Simulation summary

| Crystal | Space group | Case | Theory | Remark | Result | observed |
|---|---|---|---|---|---|---|
| ordered Na1.5Li1.5Hg | Pn-3m, No. 224 | - | r2SCAN meta-GGA | - | net magnetic moment μ 0.00 Bohr magnetons per atom | - |
| NaBC | R3m, No. 160 | - | r2SCAN+rVV10 | - | net magnetic moment μ 0.00 Bohr magnetons per atom | - |
| KSmPdO3 | C2/m | - | HSE06 hybrid DFT | 4f levels left out | calculated smallest valence-to-conduction band separation at the same k-point 2.74 eV | - |
| SrRuSnF | P4/nmm, No. 129 | - | r2SCAN meta-GGA | the magnetic order is undecided | net magnetic moment μ 0.23 Bohr magnetons per atom | - |
| RbNaCdSe2 | Cccm, No. 66 | - | HSE06 hybrid DFT | - | calculated electronic band gap 2.34 eV | - |
| Rb2CoPdF6 | P4/mmm, No. 123 | - | r2SCAN+U | - | maximum atomic magnetic moment μ_max 2.59 μ_B; saturation magnetisation μ_0M_s 0.00 T | - |
| AuBr | Cmme, No. 67 | - | r2SCAN+rVV10 | - | cell volume per atom 27.5 Å³ per atom | AuBr (I41/amd): volume = 27.85 Å³/atom (diffraction) |
| TaVO4 | I4_1md, No. 109 | transition: Curie | PBE+U linear response | - | θ_CW (linear response) 122 K; energy width of the spin-wave dispersion from a linear-response (LR) calculation 69 meV; spin-wave stiffness D from linear response 22 meV Å² | - |
| Mg2GaB2 | R-3m, No. 166 | - | r2SCAN meta-GGA | - | shear modulus of elasticity 67 GPa; E-modulus 163 GPa | - |
| Na5Rh2OsO8 | C2/m, No. 12 | - | r2SCAN meta-GGA | - | formation energy per atom -1.42 eV per atom | - |
| AlWCl8 | Cmcm, No. 63 | - | r2SCAN+U+rVV10 | - | formation energy per atom -1.26 eV per atom | - |
| Lu2O2IF | Cmcm, No. 63 | - | HSEsol | - | formation energy per atom -3.26 eV per atom | - |